crystal & space group & theory & volume [Å³/atom] & measured \\
\hline
tetragonal CaH$_{4}$Rb$_{2}$ & I4/mmm, #139 & DFT (r2SCAN) & 21.2 & volume = 21.57 Å³/atom (diffraction) \\
orthorhombic BBiMgO$_{4}$ & Pnma, #62 & r2SCAN+rVV10 & 11.2 & - \\
trigonal F$_{6}$KSb & P312, #149 & DFT (PBEsol) & 19.6 & - \\
tetragonal Lu$_{4}$S$_{5}$ & I4/m, #87 & DFT (r2SCAN) & 21.3 & - \\
orthorhombic AsCl$_{2}$Li$_{5}$S$_{4}$ & Amm2, #38 & DFT (r2SCAN) & 19.1 & - \\
elpasolite K$_2$NaScF$_6$ & - & DFT (r2SCAN) & 15.0 & volume = 15.20 Å³/atom (diffraction) \\
tetragonal Cd$_{2}$CsSb$_{2}$ & I4/mmm, #139 & DFT (r2SCAN) & 35.0 & - \\
SrMgBiH & P3m1 & DFT (PBEsol) & 23.6 & - \\
triclinic Bi$_{4}$O$_{7}$ & P$\bar{1}$, #2 & r2SCAN+rVV10 & 15.3 & volume = 15.47 Å³/atom (diffraction) \\
tetragonal Ir$_{2}$Sn$_{2}$Ti$_{2}$Zn & I$\bar{4}$2d, #122 & DFT (r2SCAN) & 17.4 & - \\
rhombohedral AsLi$_{2}$SbTe$_{4}$ & R$\bar{3}$m, #166 & r2SCAN+rVV10 & 26.6 & - \\
triclinic BiPS$_{3}$Se & P$\bar{1}$, #2 & r2SCAN+D4 & 25.9 & - \\
hexagonal CuScSn & P6$_{3}$mc, #186 & hybrid DFT (HSE06) & 19.2 & - \\
tetragonal CuGaTe$_{4}$Zn$_{2}$ & I$\bar{4}$, #82 & hybrid DFT (HSE06) & 28.3 & - \\
cubic Cs$_{4}$O & I$\bar{4}$3m, #217 & DFT (r2SCAN) & 84.4 & - \\
Tl3BiTe3 & R3c & r2SCAN+rVV10 & 33.9 & - \\
trigonal As$_{2}$HgO$_{6}$ & P$\bar{3}$1m, #162 & r2SCAN+rVV10 & 11.4 & volume = 11.28 Å³/atom (293 K, diffraction) \\
Ta$_{3}$CsTe$_{3}$ & P2$_{1}$/m, monoclinic & r2SCAN+rVV10 & 30.7 & - \\
tetragonal H$_{4}$Na$_{2}$Pt & I4/mmm, #139 & DFT (r2SCAN) & 11.2 & - \\
rhombohedral AgClCs$_{2}$ & R$\bar{3}$m, #166 & DFT (r2SCAN) & 48.4 & - \\
orthorhombic AsLi$_{2}$Na & Imm2, #44 & DFT (r2SCAN) & 16.8 & - \\
hexagonal ordered Cs$_{0.5}$Rb$_{0.5}$SnBi & P$\bar{6}$m2, #187 & r2SCAN+rVV10 & 41.4 & - \\
orthorhombic BrLi$_{3}$S$_{3}$Ti & Amm2, #38 & r2SCAN+rVV10 & 17.1 & - \\
monoclinic NbSb$_{2}$ & C2/m, #12 & vdW-DF3-opt2 & 22.7 & volume = 22.35 Å³/atom (diffraction) \\
cubic H$_{6}$MnNaSr$_{2}$ & Fm$\bar{3}$m, #225 & r2SCAN+rVV10 & 11.2 & - \\
tetragonal AgBi$_{2}$ & I4/mcm, #140 & DFT (r2SCAN) & 26.6 & - \\
Hf2SeBr5 & Amm2 & rev-vdW-DF2 & 30.3 & - \\
Y2Ni2In & Cmmm & DFT (r2SCAN) & 20.3 & - \\
orthorhombic CuI & Cmme, #67 & r2SCAN+D4 & 27.1 & CuI (F-43m): volume = 29.08 Å³/atom (diffraction) \\
NiF3 & R-3 & DFT (r2SCAN) & 10.6 & - \\
orthorhombic C$_{4}$HfN$_{8}$Sr$_{2}$ & Pmna, #53 & DFT (PBEsol) & 16.2 & - \\
monoclinic C$_{2}$CaN$_{2}$S$_{2}$ & P2$_{1}$/c, #14 & r2SCAN+rVV10 & 18.8 & C2CaN2S2 (C2/c): volume = 17.37 Å³/atom (diffraction) \\